Calculated properties

Crystal	Space group	Case	Theory	Remark	Result	measured
alpha-GeTe	R3m, no. 160	antimony on the tellurium site (SbTe), 1-in-16 doping, with +1% equibiaxial strain parallel to (0001)	revTPSS	-	calculated widest gap near the Fermi level 0.314 eV; calculated gap between filled and empty levels 0.000 eV	undoped GeTe (R3m): optical gap 0.5 eV
Zn2AuCo	P4/mmm, no. 123	(110) surface plane, 6.6-Å-thick slab	PBE	-	density of states within about 0.2 eV of the Fermi level 0.936 states/eV per atom; spin polarisation near the Fermi level -56.82 %; largest spin moment on one atom 1.083 μB	-
SnPS3	-	gallium on the tin site (GaSn) in a sheet, site fraction 1/6	HSE06@PBE	-	electron affinity 4.75 eV	-
MnFeCo	Fmm2	(100) surface, 5.5 Å film	PBE	-	density of states within about 0.2 eV of the Fermi level 1.372 states/eV per atom; spin polarisation near the Fermi level -16.58 %; largest spin moment on one atom 4.081 μB	-
α-cristobalite SiO2	P43212	(001) surface, 8.8 Å film	PBE	-	mean distance to the nearest neighbour 1.596 Å; distance between the film's outermost nuclei 8.119 Å; shortest distance between two atoms 1.527 Å	-
δ′-Ti2N	I41/amd	-	PBEsol	-	lattice constant a 4.107 Å; lattice constant c 8.775 Å; density 4.926 g/cm³; mean distance to the nearest neighbour 2.030 Å; shortest distance between two atoms 2.030 Å	a = 4.149, c = 8.786 Å (δ); Ti2N (P42/mnm): density 4.913 g/cm³ (X-ray density)
gamma-GaSe	-	ultrathin sheet, number of layers: 2	PBEsol+D3(BJ)	-	calculated smallest direct gap 1.697 eV	GaSe (R3m): band gap 3.5 eV (film, doped, 1 layer, 77 K, Scanning tunnelling spectroscopy)
ordered MoSTe0.5Se0.5	P3m1, no. 156	neutral sulfur vacancy defect (VS) (site 4 of 4), 36 atoms per supercell	rev-vdW-DF2	-	mean outward shift of the defect site's first shell of neighbours 0.029 Å; largest shift of a host atom 0.138 Å	-
TiCrO4	Cmmm	(010) surface, 6.5 Å film	PBE	-	largest spin moment on one atom 2.050 μB	-
GaInNSb	P3m1, no. 156	(11-20) surface plane, 3.9-Å-thick slab	RPBE+D3	-	ionization energy 4.81 eV	-
fcc Cu	-	neutral hydrogen interstitial (H_i), 27-atom host supercell, chemical potentials taken from the elemental phases	PBEsol	-	formation energy 0.32 eV	-
ordered Sn0.25Ge0.5Si0.25O2	P-1, no. 2	-	rigid-ion Morse (force field)	-	volume 9.7 Å³/atom	-
monoclinic ZrO2	P21/c, no. 14	-	LDA	-	calculated widest gap near the Fermi level 3.443 eV; calculated gap between filled and empty levels 3.443 eV	band gap 5.5 eV
D03-type V3Al	-	-	PBE	-	density of states within about 0.4 eV of the Fermi level 1.188 states/eV per atom	-
NiCoFe	P3m1, no. 156	(11-20) surface plane, 6.0-Å-thick slab	PBE	-	net magnetic moment 1.72 μB/atom	-
ordered Sc0.5Al0.5N	-	thin (11-20)-oriented layer, ~9 Å thick ({110} of the parent cubic lattice)	PBE	-	electron affinity 2.81 eV	-
CrSiTe3	R-3, no. 148	ultrathin sheet, number of layers: 2	r2SCAN+D3(BJ)	-	net magnetic moment 0.60 μB/atom	-
Sn3Cd3Ni2PtAg	Pm, no. 6	-	AM05	doubtful: it includes the strain energy of another functional's geometry	formation energy -0.14 eV/atom	-
Ga4Sb3Bi	Pmm2, no. 25	-	PBE+D3(BJ)	-	calculated band gap 0.00 eV	-
Al2GeI2	-	sheet	LDA	-	work function 4.77 eV	-
InZnAg6	P4/mmm, no. 123	neutral antisite zinc on the indium sublattice (ZnIn), 32-atom host supercell, chemical potentials taken from the elemental phases	PET-OMAD-S (machine-learned potential)	-	formation energy 0.06 eV	-
Al2W3Ti3C4	P-3m1, no. 164	-	PET-OMat-S (machine-learned potential)	-	bulk modulus 186 GPa	-
chalcopyrite AgGaSe2	I-42d	(110) surface, 6.3 Å film	HSE06@PBE	-	calculated smallest direct gap 2.232 eV	bulk AgGaSe2 (I-42d): band gap 1.83 eV
HfZr2TiN2	Amm2	(010) surface, 15.4 Å film	PBE	-	surface energy 2.18 J/m2	-
MoSeTe	P-3m1, no. 164	ultrathin sheet, number of layers: 3	rSCAN	doubtful	electron affinity 3.76 eV	-
Co2YGe2	I4/mmm, no. 139	(100) surface plane, 3.9-Å-thick slab	r2SCAN+rVV10	-	density of states within about 0.2 eV of the Fermi level 0.854 states/eV per atom	-
MoWC	P21212, no. 18	neutral tungsten vacancy defect (VW), 24 atoms per supercell	r2SCAN	-	mean outward shift of the defect site's first shell of neighbours -0.056 Å; largest shift of a host atom 0.121 Å	-
Li9Al4	P-1	(110) surface, 4.3 Å film	PBEsol	-	density of states within about 0.2 eV of the Fermi level 0.442 states/eV per atom	-
InAlN2	P3m1	Sn substituting for Al, 1 in 9	PET-OMat-S (machine-learned potential)	-	substitution energy 3.04 eV	-
ordered BaZr0.5Ti0.5O3	Fm-3m, no. 225	neutral oxygen vacancy defect (VO), 30 atoms per supercell	r2SCAN	-	mean outward shift of the defect site's first shell of neighbours 0.083 Å; largest shift of a host atom 0.102 Å	-
ZrTaN2	C2/m	(010) surface, 6.1 Å film	PBEsol	-	density of states within about 0.2 eV of the Fermi level 0.498 states/eV per atom	-
SnSi2CGe2	Imm2, no. 44	-	PBE	-	density of states within about 0.2 eV of the Fermi level 0.019 states/eV per atom	-